Simulation summary

DFT (r2SCAN) predicts that PtB2 (Pmmn) has a density of states within about 0.2 eV of the Fermi energy of 0.297 states/eV per atom.

hybrid DFT (HSE06) gives Pd3Sn (I4/mmm, tetragonal) (on the lattice of Ni3Sn) a density of states within about 0.2 eV of the Fermi energy of 0.205 states/eV per atom and a ⟨v_F⟩ of 12.35 10⁵ m/s.

DFT-PBEsol predicts that Nb3C2As (P63/mmc, hexagonal) has a C33 of 388.3 GPa, a C44 of 172.3 GPa, a Poisson's ratio (Voigt–Reuss–Hill average) of 0.265, a polycrystalline P-wave velocity of 7.179 km s⁻¹, a S-wave velocity of the polycrystalline material of 4.062 km s⁻¹ and a Θ_D (elastic) of 572.7 K.

DFT-PBEsol predicts that AgAl3 (P21/m) has an electron-phonon coupling parameter of 0.402 and an electronic mean free path ℓ at 300 K of 13.63 nm.

optB88-vdW gives Zn5AgSi (P4/mmm, tetragonal) a V/N of 16.5 Å³ per atom.

HSEsol predicts that WPt5 (P2/m, monoclinic) has a density of states within about 0.4 eV of the Fermi energy of 0.600 states/eV per atom.

DFT (r2SCAN) predicts that ordered Cs0.5K0.5SbS0.5Se1.5 (P1, triclinic) (-2.25% biaxial strain in the (001) plane, other dimensions held) has a mean NN distance of 2.742 Å, a shortest Cs nearest-neighbour distance of 3.465 Å and a first-shell Cs bond distance (max.) of 3.678 Å.

DFT (r2SCAN) predicts that Zn2CdHgS3Se (Amm2) (remark: without LO-TO splitting) has a top zone-centre optical mode of 300 1/cm.

DFT (r2SCAN) predicts that ordered In0.75Ga0.25P0.5As0.5 (Amm2, orthorhombic) (+3.38% shear strain between [100] and [010]) has a strain-induced change in total energy of 2.127 meV atom⁻¹ and a shear stress of 0.786 GPa.

DFT (r2SCAN) gives BaPdO3 (R-3, rhombohedral) a calculated lowest direct bandgap of 1.015 eV.

DFT-PBEsol gives Ga3AlPN3 (Pm, monoclinic) (+1.6% uniaxial strain along [100]) a lowest zone-center optical phonon frequency (negative if imaginary) of 93.50 1/cm.

SevenNet-l3i5 (machine-learned potential) predicts that KSrRhF6 (P312, trigonal) (+1% biaxial strain in the (11-20) plane) has a strain-induced change in total energy of 0.604 meV atom⁻¹ and an average in-plane stress (tensile positive) of 0.563 GPa.

hybrid DFT (HSE06) predicts that Ca2RhCuN (P4/mmm, tetragonal) has a formation energy of -0.44 eV atom⁻¹.

hybrid DFT (HSE06) gives Rb4HClBr2 (P2/m, monoclinic) (-1% uniaxial strain along [001]) (remark: without LO-TO splitting) a top zone-centre optical mode of 449 1/cm.

DFT (LDA) predicts that Hf2TiS2Se4 (P3m1, trigonal) has a density of states within about 0.2 eV of the Fermi energy of 0.153 states/eV per atom.

DFT (r2SCAN) predicts that ordered Sr0.5Ca0.5AgNiSi2 (C222, orthorhombic) has a V/N of 17.6 Å³ per atom.

DFT-PBEsol predicts that La2LuAlO6 (P21/c, monoclinic) has a S-wave velocity of the polycrystalline material of 3.263 km s⁻¹ and a Θ_D (elastic) of 465.9 K.

DFT-PBEsol gives CaAl (Cmcm, orthorhombic) a formation energy of -0.23 eV atom⁻¹.

HSE06+D3(BJ) gives ordered In0.5Ga0.5S0.75Se0.25 (P3m1, trigonal) (at 3 GPa) (remark: without LO-TO splitting) a top zone-centre optical mode of 358 1/cm.

DFT (r2SCAN) predicts that ordered Co2NiAl0.5In2.5 (I4/mmm, tetragonal) (remark: without LO-TO splitting) has a top zone-centre optical mode of 288 1/cm.

r2SCAN+rVV10 gives MnS2 (R-3m, rhombohedral) (remark: without LO-TO splitting) a top zone-centre optical mode of 386 1/cm. As measured, MnS2 (pyrite, Pa-3) has a highest zone-centre phonon of 480 cm⁻¹ (powder, Raman scattering in diamond anvil cell).

DFT (r2SCAN) gives ordered LaAs0.5Sb0.5 (R-3m, rhombohedral) a calculated band gap of 0.00 eV.

DFT-PBEsol predicts that Mg2PbSnS4 (P2/m, monoclinic) has a Θ_D (elastic) of 320.4 K.

r2SCAN+SOC gives YScSn2 (Pm, monoclinic) a V/N of 25.7 Å³ per atom.